DFT (r2SCAN) predicts that Cu3MnMg2 (R3m) has a density ρ of 5.46 g/cm³, an E_coh of 3.05 eV atom⁻¹ and a density of states at the Fermi energy of 0.339 per eV per atom.

DFT (r2SCAN) predicts that tetragonal perovskite rubidium tantalate has a volume per atom of 13.3 Å³ per atom. In experiments on RbTaO3 (C2/m), the volume is 16.53 Å³/atom (diffraction).

r2SCAN+U+rVV10 gives rutile vanadium dioxide a density ρ of 4.70 g/cm³. In experiments on it, the density is 4.65 g/cm³ (tetragonal, theoretical density).

DFT (r2SCAN) predicts that SnThBa3S7 (P6_3) has a volume per atom of 32.0 Å³ per atom.

r2SCAN+rVV10 predicts that IrNiPS3 (Pmn2_1) has a largest site-resolved magnetic moment of 1.31 μB, a magnetic polarization J of 0.00 T and a min(E_non-FM) − E_FM of -40.9 meV per magnetic atom.

DFT-PBEsol predicts that Ra2YInO5 (Ima2) has a volume per atom of 18.3 Å³ per atom.

DFT (r2SCAN) predicts that RuCo2Li3O6 (C2/m) has a density ρ of 5.47 g/cm³, a formation energy with respect to competing phases of 62 meV atom⁻¹ and an E_coh of 4.74 eV atom⁻¹.

DFT (r2SCAN) predicts that WNb4Si3 (I4/mcm) has a magnetic moment per atom of 0.00 μB/atom.

DFT (r2SCAN) gives WNaO3 (Pm-3m) a volume per atom of 11.7 Å³ per atom. Experimentally, it has a volume of 11.41 Å³/atom (diffraction).

hybrid DFT (HSE06) predicts that Ba3Rh(CN)3 (P63/m) has a theoretical lowest direct bandgap of 1.54 eV.

DFT (r2SCAN) gives Sn2Ir2ZrSb (P3m1) a magnetic moment per atom of 0.00 μB/atom.

DFT-PBE predicts that manganese aluminum boride MAB phase has a largest site-resolved magnetic moment of 0.69 μB, a magnetic polarization J of 0.00 T, a Fermi-level spin polarization magnitude of 0.0 % and a min(E_non-FM) − E_FM of -22 meV per magnetic atom. Measurements on it find an ordered moment of 0.71 μB (for Mn, 1.6 K, neutron powder diffraction).